Simulation summary

## UO3 (Cmmm)
r2SCAN+rVV10 results
volume per atom: 22 Å^3/atom
measured: UO3 (Pm-3m): volume 17.82 Å³/atom (diffraction)